DFT results

When LaB₆ (Pm3̄m, cubic) (temperature: 3200) is calculated with PET-MAD, by classical dynamics at 300 K, the linear thermal expansion coefficient at room temperature from molecular dynamics with a universal interatomic potential is 6.7 10⁻⁶/K.
We ran PBE on Bi4Ti3O12 (Fmm2) and found that its ΔEf is -2.1 eV atom⁻¹.
When NaAs₂F₇ (Imm2, orthorhombic) is calculated with r2SCAN+rVV10, the ΔEf is -2.4 eV atom⁻¹.
When Rb₄C₁₂(CO₃) (Pm, monoclinic) is calculated with r2SCAN+rVV10, the magnetization M is 0.0 μB per atom.
When Mn2Cu4GaAl (P4/mmm) is calculated with r2SCAN, the ρ is 7.40 g cm⁻³, the decomposition energy (negative if stable) is 22 meV atom⁻¹, the cohesive energy of the solid is 3.74 eV atom⁻¹ and the D(EF) is 0.31 per eV per atom.
When PtCOI₂ (C2/c, monoclinic) is calculated with r2SCAN+D4, the ΔEf is -0.4 eV atom⁻¹.
We ran r2SCAN on Th₃Ni₂RhAl₃ (P6̄2m, hexagonal) (no spin) and found that its shear elastic modulus is 41 GPa and its Young's modulus E is 109 GPa.
We ran r2SCAN on AgEuSeF (P4/nmm, tetragonal) and found that its magnetization M is 1.7 μB per atom.
When CaThF4 (P4/mmm) is calculated with r2SCAN, the ρ is 6.62 g cm⁻³, the cohesive energy of the solid is 5.68 eV atom⁻¹ and the D(EF) is 0.045 per eV per atom.
When FeGe₁₀ (P3̄m1, trigonal) is calculated with r2SCAN, the magnetization M is 0.0 μB per atom.
We ran HSE06 on RbYS₂ (R3m, rhombohedral) and found that its ΔEf is -2.0 eV atom⁻¹.
When TlEuI₃ (Cmcm, orthorhombic) is calculated with PBE, the ΔEf is -1.3 eV atom⁻¹.
When Ag3AsO4 (R3c) is calculated with HSE06, the calculated direct band gap is 1.58 eV, the ρ is 6.46 g cm⁻³ and the decomposition energy (negative if stable) is -90 meV atom⁻¹. Experimentally, Ag3AsO4 (P-43n) has a band gap of 1.6 eV (powder) and a density of 6.657 g/cm³.
When AgBS₃ (Cc, monoclinic) is calculated with r2SCANh, the ΔEf is -0.3 eV atom⁻¹.
We ran r2SCAN on MgFe₂As₂ (P2/c, monoclinic) and found that its energy gain of noncollinear order over the lowest collinear state is 0.0 meV per magnetic atom, its stabilisation energy of non-collinear magnetic order at fixed crystal structure is 0.0 meV per magnetic atom, its energy gain of noncoplanar order over the lowest coplanar or collinear state is 0.0 meV per magnetic atom, its energy gain of the lowest magnetic state found (collinear or noncollinear) over the trial's own order is 0.0 meV per magnetic atom, its resultant moment per magnetic site with spin orientations relaxed is 0.00 μ_B and its μ₀M (noncollinearity allowed) is 0.00 T.
We ran r2SCAN+U+rVV10 on CsMnF₄ (P4/mbm, tetragonal) and found that its ρ is 4.39 g cm⁻³.